crystal  symmetry  case  theory  remark  result  experiment
PtAuAg₂  R3̄m  -  PET-OMat-S (machine-learned potential)  -  B_0 133 GPa  -
Y₅Ir₂Sb  Fmmm  neutral Ir-on-Sb antisite, 32-atom cell  GGA-PBEsol  -  D(E) averaged from about 0.4 eV below to about 0.4 eV above E_F 0.855 states/eV per atom  -
Sn₃Se₃S  P2₁/m  two-dimensional crystal, 2 layers  r2SCAN+rVV10  -  mean distance to the closest neighbouring atom 2.650 angstrom; distance between the outermost atomic planes 16.29 angstrom; average spacing between neighboring layers 8.813 angstrom  -
GeO (germanium monoxide)  -  Al dopant on a Ge site in a sheet, 25% Al  SCAN+rVV10  doubtful  electron affinity 3.1 eV  -
Pd₄Sn  Fdd2  -  GGA-PBEsol  -  volume per atom 16 Å3/atom  -
IrF₃ (iridium trifluoride)  R3̄c  -  SevenNet-l3i5 (machine-learned potential)  -  volume per atom 13 Å3/atom  volume 12.13 Å³/atom (diffraction)
HfIr₈  I4/mmm  (110) face, 11.6 Å film  r2SCAN+SOC  -  work function Φ 5.3 eV  -
Pb2Bi2S3Po2  P-3m1  P substituting for Po, 1 in 8  HSE  doubtful: it includes the strain energy of another functional's geometry  ΔE_sub 1.6 eV  -
TaAu₅  -  (101̄0)-oriented film, about 13 Å thick ({11-20} on the underlying hexagonal axes), with Hg for the outermost Au  r²SCAN  -  work function Φ 4.4 eV  -
MoNb₂W₅  Cmcm  -  PET-OMat-S (machine-learned potential)  -  Debye temperature derived from elastic moduli 340.0 K  -
Ti₃Cr₂N₅  Immm  -  PET-OMat-S (machine-learned potential)  -  enthalpy of formation -1.2 eV atom⁻¹  -
Ag₉Al₂Sn  P4/mmm  neutral Sn-on-Al antisite, 24-atom cell  r²SCAN  -  D(E) averaged from about 0.4 eV below to about 0.4 eV above E_F 0.271 states/eV per atom  -
Sc₅Ir₄Ga  P4/mmm  neutral Sc-on-Ir antisite (site 1 of 2), 40-atom cell, from the pure elements  SOGGA11  doubtful: it includes the strain energy of another functional's geometry  defect formation enthalpy ΔH_f 3.0 eV  -
NbVCo2Ge2  Pm  neutral V-on-Nb antisite (site 4 of 4), 48-atom cell, from the pure elements  r2SCAN+rVV10  -  defect formation enthalpy ΔH_f 0.5 eV  -
K2LiGaAs2  Cmce  -  PET-OMat-S (machine-learned potential)  -  enthalpy of formation -0.6 eV atom⁻¹  -
Ti₃WGeSi₇  P2  neutral Si vacancy defect (site 6 of 7), 36-atom cell, from the pure elements  HSE  doubtful: it includes the strain energy of another functional's geometry  defect formation enthalpy ΔH_f 2.4 eV  -